- Al2MgSiO6 (space group P-3m1, #164): PBE+D3(BJ) V/N 10.2 A^3/atom
- Co3Mn (space group P2/m, #10): MEAM (force field) V/N 11.2 A^3/atom
- monoclinic InSe: DFT (LDA) V/N 24.9 A^3/atom
- AgAlO2 (space group P63/mmc), +3% biaxial strain in the (0001) plane: SevenNet-l3i5+D3(BJ) (machine-learned potential) V/N 11.7 A^3/atom [expt.: unstrained AgAlO2 (P63/mmc): volume 11.09 Å³/atom (diffraction)]
- AlGa2InO6 (space group Cm, #8), (001)-plane biaxial strain: +1.5%: DFT-PBE V/N 11.9 A^3/atom
- wurtzite GaP (space group P63mc, #186): GFN1-xTB (tight binding) V/N 22.5 A^3/atom [expt.: GaP (F-43m): volume 20.24 Å³/atom (diffraction)]
- ReMo2WS8 (space group Pmm2, #25): DFT (LDA) V/N 16.7 A^3/atom
- Zn3PAs (space group Cmme, #67), under an applied pressure of 16 GPa: DFT-PBEsol V/N 16.1 A^3/atom
- SnTiPb2O6 (space group P4/mmm, #123): DFT-PBE V/N 13.2 A^3/atom
- In2PCl (space group P-6m2, #187): DFT (LDA) V/N 30.6 A^3/atom
- Al2GaN3 (space group P3m1, #156): MACE-MPA-0 (machine-learned potential) V/N 11.0 A^3/atom
- NiFe3B4 (space group Cm, #8), uniaxial strain ε = +1% along [100]: DFT-PBE V/N 8.0 A^3/atom
- Ru2HoGe2 (space group I4/mmm, #139): DFT-PBEsol V/N 17.4 A^3/atom
- LaRu3Si2 (space group P6/mmm), at 12 GPa: DFT-PBEsol V/N 15.4 A^3/atom [expt.: LaRu3Si2 (P63/m) at ambient pressure: volume 16.55 Å³/atom (diffraction)]
- chalcopyrite GaCuSe2: PET-OMat-S (machine-learned potential) V/N 22.6 A^3/atom [expt.: volume 21.76 Å³/atom (293 K, diffraction)]
- rock-salt ScN: DFT-PBE V/N 11.5 A^3/atom [expt.: volume 10.94 Å³/atom (diffraction)]
- chalcopyrite CdSnAs2 (space group I-42d): PET-OMat-S (machine-learned potential) V/N 29.6 A^3/atom
- Bi2Te3 (space group R-3m, #166), (0001)-plane biaxial strain: -0.5%: CHGNet 0.3.0+D3(BJ) (machine-learned potential) V/N 33.4 A^3/atom [expt.: unstrained Bi2Te3 (R-3m): volume 33.87 Å³/atom (diffraction)]
- In3P2Sb (space group I-4m2, #119), under an applied pressure of 3 GPa: PBE+D4 V/N 27.3 A^3/atom
- 3C-SiC (space group F-43m, #216): PET-OMat-S (machine-learned potential) V/N 10.5 A^3/atom [expt.: volume 10.35 Å³/atom (diffraction)]
- NaK3O2 (space group Pn-3m, #224), under an applied pressure of 4 GPa: PET-OMat-S (machine-learned potential) V/N 18.9 A^3/atom
- TaW2CN2 (space group P3m1): DFT-PBE V/N 10.7 A^3/atom
- HfC (space group P63mc, #186): DFT-PBEsol V/N 14.3 A^3/atom
- Sn2GeSi3N8 (space group Pm, #6), (001)-plane biaxial strain: +1.2%: DFT-PBEsol V/N 12.7 A^3/atom